## Mg$_2$Zn$_3$O$_5$ [No. 44], -0.75% (001) biaxial strain
DFT-LDA results
remark: doubtful
reciprocal of the direction-averaged inverse hole effective mass: 0.783 mₑ

## SnTe, nanosheet
DFT-LDA results
valence band maximum below the vacuum level: 4.29 eV

## In6GaPAs6 [Imm2], +1.2% shear strain between [010] and [001]
GGA-PBE results
average nearest-neighbor distance: 2.621 Å
minimum first-shell distance around As: 2.539 Å
longest As bond length in the first coordination shell: 2.675 Å

## gamma-Ni
GGA-PBE results
density of electronic states g(E) within roughly 0.2 eV on either side of the Fermi level: 1.594 states/eV per atom
Fermi-surface average of v$_F$: 2.928 10⁵ m/s
spin polarization P close to the Fermi level: -78.59 %
maximum atom-resolved spin moment: 0.650 Bohr magnetons
experimental value: ordered moment = 0.62 μB (for Ni, neutron scattering)

## GeC$_5$Si$_2$ [No. 8]
GFN1-xTB (tight binding) results
atomic volume: 9.9 A^3/atom

## YGaAl$_2$N$_4$ [No. 12], uniaxial strain ∥ [100]: +0.5%
HSE06@PBE results
calculated energy band gap: 3.10 eV

## NiCu$_2$Li [No. 123]
DFT-LDA results
density of electronic states g(E) within roughly 0.2 eV on either side of the Fermi level: 0.455 states/eV per atom
Fermi-surface average of v$_F$: 5.177 10⁵ m/s
VRH shear modulus G: 52.86 GPa
VRH Young's modulus: 141.1 GPa
elastic stiffness constant C$_{11}$: 182.6 GPa
elastic stiffness constant C$_{12}$: 106.3 GPa

## InAlPAs [No. 156], uniaxial strain ∥ [11$\bar{2}$0]: +3%
HSE06@PBE results
calculated energy band gap: 1.15 eV

## Ge$_2$Sb$_2$Te$_5$ [No. 8], uniaxial strain ∥ [010]: +1.2%
GGA-PBEsol results
atomic volume: 30.2 A^3/atom

## HfTi$_6$C$_2$N$_5$ [No. 160]
MACE-MPA-0 (machine-learned potential) results
K$_0$: 268 GPa

## ZnHgSSe [No. 160], uniaxial strain ∥ [11$\bar{2}$0]: +1%
GGA-PBEsol results
total energy per atom referenced to zero strain: 0.395 meV per atom
uniaxial stress σ (positive in tension): 0.570 GPa

## Cd$_2$CuTi [No. 123], P = 16 GPa
GGA-PBEsol results
unit cell dimension a: 3.913 Å
cell length c: 3.966 Å
average nearest-neighbor distance: 2.767 Å
⟨d$_{NN}$⟩ (Cd site, 12-fold coordination): 2.779 Å

## Zr3Ge3N8 [R3]
GGA-PBE results
reciprocal of the direction-averaged inverse hole effective mass: 1.435 mₑ

## vacancy-ordered double perovskite K2TiCl6 [Fm-3m]
GGA-PBEsol results
unit cell dimension a: 9.716 Å
density: 2.454 g/cc
average nearest-neighbor distance: 2.578 Å
experimental value: a = 9.78 Å (cubic), density = 2.4 g/cm³ (298 K)

## Ge3SSeTe [P3m1, trigonal]
r²SCAN results
formation energy per atom: -0.10 eV per atom

## GeSi$_3$O$_8$ [No. 12], +0.75% (010) biaxial strain
PET-MAD-S 1.6 (machine-learned potential) results
total energy per atom referenced to zero strain: 1.361 meV per atom
direction-averaged in-plane stress σ$_{ip}$ (positive for tension): 3.443 GPa

## FeB$_2$ [No. 191]
r²SCAN results
net spin moment: 0.31 Bohr magnetons per atom

## Li$_2$MgSb$_2$O$_7$ [No. 139], P = 9 GPa
GGA-PBE results
unit cell dimension a: 3.881 Å
cell length c: 17.31 Å
density: 5.014 g/cc
average nearest-neighbor distance: 1.999 Å
minimum first-shell distance around O: 1.912 Å
longest O bond length in the first coordination shell: 1.997 Å

## NaLuS2 [R-3m]
HSE06@PBE results
calculated direct band gap: 4.435 eV

## TlI, nanosheet, +2% in-plane biaxial strain
GGA-PBEsol results
reciprocal of the direction-averaged inverse hole effective mass: 0.320 mₑ
total energy per atom referenced to zero strain: 4.595 meV per atom
average in-plane stress (tensile positive): 0.592 N/m

## Mg$_3$Ru$_2$ [No. 213], -0.5% (001) biaxial strain
PET-OMAD-S (machine-learned potential) results
total energy per atom referenced to zero strain: 0.453 meV per atom
direction-averaged in-plane stress σ$_{ip}$ (positive for tension): -0.905 GPa

## beta-quartz GeO$_2$
DFT-LDA results
atomic volume: 15.6 A^3/atom
experimental value: GeO2 (P42/mnm): volume = 9.20 Å³/atom (diffraction)

## NiMoP$_2$ [No. 194]
MACE-MPA-0 (machine-learned potential) results
atomic volume: 13.3 A^3/atom

## VSn$_2$S$_3$Se$_3$ [No. 156]
DFT-LDA results
net spin moment: 0.11 Bohr magnetons per atom

## Pb6S5Se [Amm2], at 1 GPa
PET-MAD-S 1.6 (machine-learned potential) results
atomic volume: 26.6 A^3/atom

## YInN2 [P4/mmm], +1% uniaxial strain along [110]
GGA-PBEsol results
remark: doubtful
density of electronic states g(E) within roughly 0.2 eV on either side of the Fermi level: 0.038 states/eV per atom

## wurtzite InSb
MACE-MPA-0 (machine-learned potential) results
elastic stiffness constant C$_{44}$: 16.79 GPa
VRH Poisson's ratio: 0.304
hardness (Vickers, empirical estimate): 2.697 GPa
polycrystalline longitudinal sound velocity: 3.413 km/s
isotropic aggregate V$_S$: 1.812 km/s
Debye temperature from elastic constants: 182.4 K
experimental value: InSb (F-43m): longitudinal speed of sound = 3.59 km/s (293 K), transverse speed of sound = 1.91 km/s (293 K), Debye temperature = 203 K (referred to 0 K); InSb (sphalerite, F-43m): Poisson's ratio = 0.27, Knoop hardness = 2.2 GPa (25 g load)

## In$_3$GaSe$_3$S [No. 156], shear strain of +2.25% between the [1$\bar{1}$00] and [0001] directions
PET-OMAD-S+D3(BJ) (machine-learned potential) results
total energy per atom referenced to zero strain: 0.559 meV per atom
shearing stress (τ): 0.304 GPa

## L12 TiNi3 [Pm-3m]
GGA-PBEsol results
VRH shear modulus G: 110.2 GPa
VRH Young's modulus: 283.1 GPa
elastic stiffness constant C$_{11}$: 327.0 GPa
elastic stiffness constant C$_{12}$: 163.7 GPa
elastic stiffness constant C$_{44}$: 134.8 GPa
VRH Poisson's ratio: 0.284

## NaBiTi2O6 [P4/mmm]
MACE-MPA-0 (machine-learned potential) results
K$_0$: 171 GPa

## Co2Pd [Immm], -1.5% biaxial strain in the (001) plane
GGA-PBEsol results
atomic volume: 11.8 A^3/atom

## SnGe$_3$Te$_4$ [No. 12]
MACE-MPA-0 (machine-learned potential) results
atomic volume: 28.4 A^3/atom